Computed values

Compound & Space group & Case & lab value & Functional & Remark & Result \\
\hline
Ga2AlAs3 & P3m1 & (11-20) surface, 6.1 Å film & - & DFT-r2SCAN & - & E$_{vac}$ − E$_{VBM}$ 5.4 eV \\
ZrN (zirconium nitride) & P6$_3$/mmc & neutral Zr monovacancy, biaxial ε$_∥$ = +1.5% on (0001), 36 atoms/cell & - & rev-vdW-DF2 & - & density of states within about 0.4 eV of the Fermi energy 0.270 states/eV per atom \\
Ge9Si & R3m & neutral H interstitial, 40-atom cell, Si-rich & - & PET-OMAD-S (machine-learned potential) & - & E$_{form}$ 1.2 eV \\
SrCaTiMnO6 & Pmmm & - & - & WC & - & magnetic moment per atom 0.3 μ_B/atom \\
zinc-blende GaN & F-43m & - & GaN (P63mc): longitudinal speed of sound = 7.8 km/s (from the single-crystal elastic constants), transverse speed of sound = 4.44 km/s (from the single-crystal elastic constants), Debye temperature = 600 K (298 K) & PET-MAD-S 1.6 (machine-learned potential) & - & aggregate compressional wave velocity V$_P$ 7.418 km/s; speed of sound (shear waves, polycrystal) 4.246 km/s; elastic Debye temperature θ$_D$ 624.6 K \\
PbSnSe2 & P4/nmm & (100) surface, 6.5 Å film & - & SCAN & doubtful: it includes the strain energy of another functional's geometry & specific surface energy 0.4 J/m² \\
HfZrN$_2$(100) & Pmmn & 9.4 Å slab & - & DFT-PBE & - & density of states within about 0.2 eV of the Fermi energy 0.512 states/eV per atom \\
anticotunnite sodium sulfide(001) & - & 12.5 Å slab & - & PBE+D4 & doubtful: it includes the strain energy of another functional's geometry & specific surface energy 0.4 J/m² \\
Ge$_2$Si$_5$C(100) & I-4 & 13.2 Å slab & - & DFT-PBEsol & - & E$_{vac}$ − E$_{VBM}$ 4.9 eV \\
PbCdTe$_2$ & R-3m & Sb-for-Pb substitution, on 1 of 7 sublattice sites & - & DFT (LDA) & - & density of states within about 0.4 eV of the Fermi energy 0.190 states/eV per atom \\
tetragonal lead titanate & - & N-for-O substitution (1-fold site), biaxial ε$_∥$ = +0.5% on (001), 8.33% N & - & DFT-PBE & doubtful & total spin moment per cell 0.167 μ_B; maximum site-projected spin moment 0.068 μ_B \\
theta-Al$_2$Cu & - & - & - & DFT-PBEsol & - & density of states within about 0.4 eV of the Fermi energy 0.342 states/eV per atom \\